Simulation summary

Formula; Symmetry; System; experiment; Theory; Remark; Theoretical VBM–CBM gap [eV]
Pb4CdS3Se2; I4/mmm, no. 139; +2.4% uniaxial strain along [001], other dimensions held; -; HSE06 hybrid DFT; -; 0.86
3R-NbS2; -; +3% uniaxial strain along [11-20]; unstrained NbS2 (2H, P63/mmc): band gap 0 eV (a metal, no gap); r2SCAN+D3(BJ); -; 0.00
LuIn4; P21/m, no. 11; -; -; optB86b-vdW; -; 0.00
Rb2CsNbO4; I-42m; +3% shear strain between [001] and [100]; -; HSE06 hybrid DFT; -; 4.98
Au7Cu2In2; Immm, no. 71; +3% biaxial strain in the (001) plane; -; SOGGA; -; 0.00
Sr6SbP5; P31m; -; -; HSE06 hybrid DFT; -; 0.98
Rb2SBr4; I4/mmm, no. 139; +1.5% shear strain between [100] and [001]; -; evGW@r2SCAN; -; 5.12
Co5Al7; Amm2, no. 38; +4.5% shear strain between [100] and [010]; -; HSE06 hybrid DFT; -; 0.00
Cd4GeSiO8; P2/m; +2.4% biaxial strain in the (010) plane; -; PBE0-1/3; -; 3.53
K2PbSnGeTe4; Cm, no. 8; -; -; MS2; -; 0.84
WNi5PtCu5; Cm, no. 8; at 10 GPa; -; DFT (PBEsol); -; 0.00
TaInF3; Pm-3m, no. 221; -; -; DFT-LDA; doubtful: a missing or small moment may come from starting with too little spin, or none; 0.00
Ti2Pt6B; Fm-3m, no. 225; -; -; r2SCAN+SOC; -; 0.00
PdGeTe3; C2/m; -; -; DFT-LDA; -; 0.00
SiF4; C2/c; on the lattice of GeF4; -; r2SCANh; -; 10.01
ordered PbSe0.5Te0.5; Pmn21, no. 31; on the lattice of Sn2SeTe; unstrained PbSe0.5Te0.5 (alloy, Fm-3m): band gap 0.3 eV (300 K, optical gap); HSEsol; -; 0.32
Sc3Ru2Ga; P4/mmm, no. 123; -2% biaxial strain in the (001) plane; -; HSE06 hybrid DFT; -; 0.00
Ta7Cr6; R-3m, no. 166; -; -; vdW-DF2; -; 0.00
SrPb2SnTe3S; Pm, no. 6; +1% uniaxial strain along [100]; -; B3LYP; -; 1.58
GaB3N2P2; -; sheet, -1% uniaxial strain in its plane, at right angles to a shortest lattice vector; -; HSEsol; -; 2.55
KLaTi2O6; Amm2, no. 38; started as Cm; -; B3LYP; -; 3.73
Cs2TlCl5; I4mm, no. 107; -; -; r2SCAN+D3(BJ); -; 2.83
La3Pd2Ge4; C2/m, no. 12; -1% uniaxial strain along [010]; -; DFT (PBEsol); -; 0.00
Hf2Ag2ZnF14; C2/m, no. 12; -; -; r2SCAN50; -; 2.93